DFT results

crystal & space group & case & functional & result & experiment \\
\hline
MnNi5 & Cmmm & - & r2SCAN meta-GGA & ρ_calc 8.78 g/cc; E_hull (compound itself excluded from the hull) 7 meV/atom; E_coh per atom 4.53 eV per atom; density of states at the Fermi level 0.63 per eV per atom & - \\
Al4O8Si & C2/m & - & r2SCAN meta-GGA & bulk elastic modulus 204 GPa & Al4O8Si (mullite, Pbam): bulk modulus = 166.5 GPa (single crystal, 298 K, derived from single-crystal elastic constants, resonant ultrasound spectroscopy) \\
mercury polonide & Fm-3m & - & r2SCAN meta-GGA & atomic volume 30.6 Å³/atom & volume = 30.52 Å³/atom (diffraction) \\
Zr2TcIn & P4/mmm & - & r2SCAN meta-GGA & calculated electronic band gap 0.00 eV & - \\
Ba2OBr2 & Ibam & - & a photovoltaic cell's simulation (drift-diffusion, with HSE06's gap and AMSET on r²SCAN's bands) & photovoltaic efficiency η in sunlight 0 % & - \\
GeRbS3Tl & C2/m & - & r²SCAN+rVV10 & formation energy from the elements -0.82 eV per atom & - \\
sodium metaaluminate & Fd-3m & - & r2SCAN meta-GGA & magnetization M 0.00 μB/atom & - \\
Cr5BeB4 & P4/m & - & r2SCAN meta-GGA & formation energy from the elements -0.36 eV per atom & - \\
Fe3GeSi2 & P6/mmm & - & r2SCAN meta-GGA & magnetization M 0.00 μB/atom & - \\
GeVZr & I4/mmm & - & r2SCAN meta-GGA & maximum on-site magnetic moment 1.26 μ_B; saturation magnetization 0.00 T; modulus of the electron spin polarization P(E_F) 0.00 %; ferromagnetic stabilization energy relative to the lowest competing magnetic order -48 meV per magnetic atom & - \\
Bi2Ca3O(130) slab & Cmcm & - & r²SCAN+rVV10 & workfunction 3.83 eV & - \\
tetraphosphorus decasulfide & P-1 & - & GW (G0W0 from r²SCAN) & calculated electronic band gap 4.17 eV & - \\
AlLaRh & Pnma & - & r2SCAN meta-GGA & magnetization M 0.00 μB/atom & - \\
Sc4MgGa3 & R-3m & - & r2SCAN meta-GGA & formation energy from the elements -0.54 eV per atom & - \\
diopside (CaMgSi2O6) & C2/c & (13-1) surface & r2SCAN meta-GGA & γ_surf 1.22 J m-2 & - \\
GeSc3Se2 & Immm & - & r2SCAN meta-GGA & atomic volume 20.7 Å³/atom & - \\